Calculated properties

Within r2SCAN+rVV10, CsRh2As2 in I4/mmm is found to have a bulk modulus of 57 GPa.
NaCuZrS3 in Pnma was studied in r²SCAN, where its bulk modulus equals 43 GPa.
alpha-cristobalite SiO2 was studied in r2SCAN+rVV10, where its bulk modulus equals 18 GPa. In experiments on it, the bulk modulus is 16.4 GPa (single crystal, Brillouin scattering).
Within r²SCAN, Ag3Mg2SbO6 in R-3c is found to have a bulk modulus of 123 GPa.
Within r²SCAN, Sr2Ti6O13 in C2/m is found to have a bulk modulus of 140 GPa.
Within r²SCAN, Mg2OS in Pmmn is found to have a bulk modulus of 100 GPa.
RbBiTe2 in R-3m was studied in r2SCAN+rVV10, where its bulk modulus equals 30 GPa.
Within r²SCAN, CaMg2F6 in P-31m is found to have a bulk modulus of 82 GPa.
Within r²SCAN, CaSnGeO5 in P-1 is found to have a bulk modulus of 115 GPa.
Within r²SCAN, MgMnTiO4 in Imma is found to have a bulk modulus of 156 GPa.
Within r²SCAN, Ag6IrF12 in R-3 is found to have a bulk modulus of 55 GPa.
LaTaSi3 in P63/mmc was studied in r²SCAN, where its bulk modulus equals 126 GPa.